Computed values

boron subphosphide [R-3m] by DFT-r2SCAN -> lattice constant a 5.978 Å, lattice parameter c 11.83 Å, density ρ 2.608 g/cm^3, mean nearest-neighbour distance 1.765 Å [experimental value: a = 5.992, c = 11.861 Å (rhombohedral, ceramic, hexagonal setting, powder X-ray diffraction), density = 2.6 g/cm³ (crystal or theoretical maximum density)]
HfZrN [Pm], (001) biaxial strain, ε = +0.75% by DFT-r2SCAN -> lattice constant a 5.514 Å, cell parameter along the b axis 3.285 Å, lattice parameter c 10.47 Å, density ρ 9.936 g/cm^3, mean nearest-neighbour distance 2.248 Å, shortest bond length from Hf to its first coordination sphere 2.229 Å
diamond-cubic germanium [Fd-3m] by DFT (LDA) -> lattice constant a 5.625 Å, density ρ 5.422 g/cm^3, mean nearest-neighbour distance 2.436 Å [experimental value: a = 5.658 Å (diamond, table headed low temperature), density = 5.32 g/cm³ (diamond, 298 K)]
Zn3SO2 [Cmc2_1] by DFT-PBE -> lattice constant a 10.44 Å, cell parameter along the b axis 5.970 Å, lattice parameter c 5.619 Å, density ρ 4.936 g/cm^3, mean nearest-neighbour distance 2.071 Å, shortest bond length from Zn to its first coordination sphere 2.017 Å
Sn3Ge4Si3 [Cm], (100) biaxial strain, ε = +0.8% by DFT-PBE -> lattice constant a 13.88 Å, cell parameter along the b axis 4.239 Å, lattice parameter c 10.38 Å, density ρ 4.581 g/cm^3, mean nearest-neighbour distance 2.532 Å, shortest bond length from Sn to its first coordination sphere 2.597 Å
TiPtSi [F-43m] by DFT-PBE -> lattice constant a 5.897 Å, density ρ 8.781 g/cm^3, mean nearest-neighbour distance 2.553 Å, shortest bond length from Pt to its first coordination sphere 2.553 Å, largest Pt–ligand distance in the first coordination shell 2.553 Å
Cd2HfTiO6 [R3], (0001) biaxial strain, ε = +2% by DFT-PBEsol -> lattice constant a 5.546 Å, lattice parameter c 13.63 Å, density ρ 7.506 g/cm^3, mean nearest-neighbour distance 2.038 Å, shortest bond length from Cd to its first coordination sphere 2.230 Å, largest Cd–ligand distance in the first coordination shell 2.503 Å
Sb4GaVO10 [Cm], (001) biaxial strain, ε = -1.6% by DFT-PBE -> lattice constant a 5.337 Å, cell parameter along the b axis 16.14 Å, lattice parameter c 5.579 Å, density ρ 5.303 g/cm^3, mean nearest-neighbour distance 1.901 Å, shortest bond length from V to its first coordination sphere 1.720 Å